First-principles data

SevenNet-0 (machine-learned potential) run on alpha-NaVO3 (C2/c) finished: volume = 15 Å³/atom; vs experiment: NaVO3 (Cc): volume 13.74 Å³/atom (diffraction)
rigid-ion Morse (force field) run on SnSiO₄ (R-3m) finished: lowest optical phonon at the zone centre (negative if imaginary) = -218.9 cm⁻¹
GGA-PBEsol run on fluorite CdF2 (Fm-3m) finished: volume = 13 Å³/atom; vs experiment: volume 13.03 Å³/atom (diffraction)
PET-OMAD-S (machine-learned potential) run on Cr₃Si (Pm-3n), (111) plane strained biaxially by -1.2% finished: volume = 11 Å³/atom; vs experiment: unstrained Cr3Si (Pm-3n): volume 11.81 Å³/atom (diffraction)